optB86b-vdW gives B2 TiCo (Pm-3m) an E_form of -0.41 eV per atom. Experimentally, TiCo (Pm-3m) has a formation enthalpy of -82.6 kJ/mol (298 K, direct synthesis calorimetry).
BEEF-vdW predicts that PdSn2 intermetallic (I41/acd, No. 142) has an E_form of -0.34 eV per atom. As measured, it has a formation enthalpy of -150 kJ/mol (at 300 K, by direct drop calorimetry).